| Crystal | Symmetry | expt. | Method | Atomic volume [Å³ per atom] |
|---|---|---|---|---|
| KS2Y | #166 | volume 25.54 Å³/atom (293 K, diffraction) | r2SCAN+rVV10 | 25 |